Calculated properties

## monoclinic CdZn2Pt6Rh3 (C2/m, No. 12)
BLYP results
E_form: -0.2 eV atom⁻¹

## orthorhombic Bi2CdEu2 (Cmc21, No. 36)
DFT (PBEsol) results
DOS near E_F (about ±0.2 eV): 1.172 states/eV per atom
spin polarisation near the Fermi level: 96.75 %
highest spin magnetic moment among all atomic sites: 6.898 μB

## tetragonal AuTa2Si (P4/mmm, No. 123)
PET-OMat-S (machine-learned potential) results
E_form: -0.2 eV atom⁻¹

## tetragonal AlNi4ZnP (P4/mmm, No. 123)
rVV10 results
average volume per atom: 12 A^3/atom

## orthorhombic ordered Si0.5Sn0.5 (Imm2, No. 44), ε_[001] = -1.5%, uniaxial
DFT (r2SCAN) results
remark: doubtful: the gap is so narrow that the bands may be crossed or inverted
computed minimum direct energy gap: 0.216 eV

## tetragonal Al4Fe5Si (P4/mmm, No. 123)
DFT (PBEsol) results
a-axis length: 2.813 Å
length of lattice vector c: 14.17 Å
ρ: 6.148 g/cm^3
mean nearest-neighbour distance: 2.429 Å

## CaZrN2 (R-3m), at 4 GPa
PBEsol on HSE06 bands + spin-orbit coupling results
orientation-averaged electron mobility at 300 K: 366.2 cm² V⁻¹ s⁻¹
ab-plane electron mobility μ_e at T = 300 K: 373.0 cm² V⁻¹ s⁻¹
electron mobility μ_e in the c direction at 300 K: 352.8 cm² V⁻¹ s⁻¹
300 K hole mobility μ_p, avg. over crystal directions: 182.0 cm² V⁻¹ s⁻¹
hole mobility perpendicular to the c axis at 300 K: 216.1 cm² V⁻¹ s⁻¹
c-axis hole mobility at 300 K: 113.9 cm² V⁻¹ s⁻¹

## orthorhombic VO2At (Cmcm, No. 63)
DFT (LDA) results
DOS near E_F (about ±0.2 eV): 0.398 states/eV per atom
spin polarisation near the Fermi level: 48.93 %
highest spin magnetic moment among all atomic sites: 0.925 μB

## Zn2PS4 (I-42m)
DFT (PBEsol) results
remark: without LO-TO splitting
highest Γ-point phonon frequency: 358 cm-1

## W3NbGeSi7 (P4mm)
vdW-DF3-opt2 results
average volume per atom: 14 A^3/atom

## tetragonal PtRu2Sc3 (P4/mmm, No. 123)
DFT (r2SCAN) results
E_form: -0.9 eV atom⁻¹

## Ga3AsP2 (Cmc21)
DFT (PBEsol) results
E_form: -0.4 eV atom⁻¹

## monoclinic BiCdSbF8 (Cm, No. 8)
rVV10 results
bulk elastic modulus: 43 GPa

## orthorhombic ordered YSc0.5Al0.5N2 (Pmmm, No. 47)
DFT (LDA) results
remark: doubtful: the gap is so narrow that the bands may be inverted
harmonic average of the effective mass of holes over crystal directions: 0.275 mₑ

## tetragonal Cu2MgAu (P4/mmm, No. 123)
HISS results
average volume per atom: 15 A^3/atom

## rhombohedral AlZr2C (R-3m, No. 166)
DFT (LDA) results
DOS near E_F (about ±0.2 eV): 0.370 states/eV per atom
average electron speed at the Fermi level: 4.460 10⁵ m/s

## Sr2Rh (Fm-3m)
PET-OMat-S (machine-learned potential) results
E_form: -0.1 eV atom⁻¹

## tetragonal ordered NaBr0.5Cl0.5 (P4/mmm, No. 123), periodic 1/1 multilayer
DFT (r2SCAN) results
average volume per atom: 24 A^3/atom

## tetragonal AlCd2AgTe4 (I-42m, No. 121), at 4.5 GPa
DFT (r2SCAN) results
minimum optical phonon frequency ω_min at the Γ point (imaginary modes negative): 17.78 cm-1
mean clamped-ion dielectric constant: 7.516
static refractive index n(0) averaged over directions: 2.742

## monoclinic bismuth telluride (C2/m, No. 12)
rVV10 results
E_form: -0.2 eV atom⁻¹
measured: Bi2Te3 (hexagonal, R-3m): formation enthalpy -78.7 kJ/mol (298 K)

## Sn2TiSe6 (C2/m)
hybrid DFT (HSE06) results
DOS near E_F (about ±0.2 eV): 0.084 states/eV per atom

## wolframite-type nickel molybdate, biaxial ε_∥ = -1%, (001) plane
r2SCAN+rVV10 results
remark: not the ground state
magnetization M: 0.3 μ_B/atom

## tetragonal AlRh4Ti5 (P4/mmm, No. 123)
DFT (PBEsol) results
DOS near E_F (about ±0.2 eV): 1.154 states/eV per atom

## BaPt2Cu3 (P6/mmm)
r2SCAN+SOC results
DOS near E_F (about ±0.2 eV): 0.320 states/eV per atom

## rhombohedral selenium (R-3, No. 148)
PBEsol+D3 results
computed minimum direct energy gap: 1.348 eV
measured: Se (P3221): smallest direct gap 1.95 eV (at an unstated temperature)

## monoclinic ordered Na0.5Li1.5BeTe1.5S0.5 (Cm, No. 8)
r2SCAN+rVV10 results
remark: doubtful
harmonic average of the effective mass of holes over crystal directions: 0.556 mₑ

## tetragonal ordered AuGa0.5Al0.5Se2 (I-42m, No. 121)
MACE-MPA-0 (machine-learned potential) results
remark: without LO-TO splitting
highest Γ-point phonon frequency: 318 cm-1

## wolframite-type magnesium molybdate (P2/c, No. 13), at 4 GPa
DFT (r2SCAN) results
minimum optical phonon frequency ω_min at the Γ point (imaginary modes negative): 121.1 cm-1
mean clamped-ion dielectric constant: 4.539
static refractive index n(0) averaged over directions: 2.131
measured: MgMoO4 (C2/m) at ambient pressure: refractive index 1.83 (powder, at 589 nm, middle principal value, grain immersion in white light)

## trigonal Pd2Pt (P-3m1, No. 164), biaxial ε_∥ = +1%, (0001) plane
DFT (r2SCAN) results
relative change in the (0001) interplanar spacing: -1.040 %

## tetragonal SnAlTi2 (I-4m2, No. 119)
optPBE-vdW results
minimum optical phonon frequency ω_min at the Γ point (imaginary modes negative): 134.7 cm-1

## HgB2C8As8 (P-3m1)
SG4 results
remark: doubtful: it includes the strain energy of another functional's geometry
E_form: 1.5 eV atom⁻¹

## Al3AsSb2 (Imm2), at 6 GPa
hybrid DFT (HSE06) results
computed minimum direct energy gap: 1.602 eV